{"compound": "CsTeSe3", "space_group": "P2_1/c", "system": "(001) surface, 13.1-Å-thick slab", "method": "v2-sregTM", "conduction band minimum below the vacuum level [eV]": 3.07}
{"compound": "CuHgO2", "space_group": "C2/m", "system": "(010) surface, 4.5 Å film", "method": "DFT (r2SCAN)", "conduction band minimum below the vacuum level [eV]": 4.89}
{"compound": "PbTi2O5", "space_group": "Pmmn", "system": "(100) surface, 3.7 Å film", "method": "hybrid DFT (HSE06)", "conduction band minimum below the vacuum level [eV]": 2.25}
{"compound": "SnSe3", "space_group": "P2_1/m", "system": "(100) surface, 11.2-Å-thick slab", "method": "DFT (LDA)", "conduction band minimum below the vacuum level [eV]": 4.73}
{"compound": "LaPtI", "system": "Te at the I position (TeI) in a sheet, 1 out of 8", "method": "DFT (r2SCAN)", "remark": "doubtful", "conduction band minimum below the vacuum level [eV]": 4.86}
{"compound": "YHOS", "space_group": "P2_1/m", "system": "(010) surface, 9.7-Å-thick slab", "method": "DFT-PBEsol", "conduction band minimum below the vacuum level [eV]": 2.22}
{"compound": "BiSb2GaSe6", "system": "freestanding sheet", "method": "DFT-PBEsol", "conduction band minimum below the vacuum level [eV]": 4.77}
{"compound": "NaAgC2", "space_group": "P4/mmm", "system": "(110) surface, 7.9-Å-thick slab", "method": "PBEsol+D3", "conduction band minimum below the vacuum level [eV]": 3.61}
{"compound": "LiZnCl3", "system": "neutral missing Cl atom (VCl) (4-fold site) in a sheet, periodic cell with 40 atoms", "method": "hybrid DFT (HSE06)", "remark": "doubtful", "conduction band minimum below the vacuum level [eV]": 3.51}
{"compound": "W2Se3Te", "space_group": "P2/m", "system": "sheet, 2 layers", "method": "DFT (LDA)", "conduction band minimum below the vacuum level [eV]": 3.72}
{"compound": "ZrSe2 (zirconium diselenide)", "space_group": "P6_3mc", "system": "freestanding sheet, layer count 1", "expt.": "ZrSe2 (P-3m1): electron affinity 5.02 eV ((001) face, photoemission threshold minus known band gap)", "method": "TASK", "conduction band minimum below the vacuum level [eV]": 4.79}
{"compound": "NiVO4", "space_group": "C2/m", "system": "(001) surface, 6.0-Å-thick slab", "method": "hybrid DFT (HSE06)", "conduction band minimum below the vacuum level [eV]": 6.75}
{"compound": "SrIn2SnO6", "system": "(11-20)-cut slab, ~11 Å thick, indexed on the ordered crystal's axes, outermost O replaced by Se", "method": "DFT (r2SCAN)", "conduction band minimum below the vacuum level [eV]": 4.53}
{"compound": "Cu2ZrS3", "space_group": "C2/m", "system": "(110) surface, 10.9-Å-thick slab", "method": "r2SCAN+D3(BJ)-ATM", "conduction band minimum below the vacuum level [eV]": 4.60}
{"compound": "K2UO4 (potassium uranate)", "space_group": "I4/mmm", "system": "(001) surface, 13.2-Å-thick slab", "method": "HSE12", "remark": "doubtful: the k-points may have missed a band edge, or a crossing of bands", "conduction band minimum below the vacuum level [eV]": 0.48}
{"compound": "CdI2 (cadmium(II) iodide)", "system": "freestanding sheet", "method": "AM05", "conduction band minimum below the vacuum level [eV]": 3.61}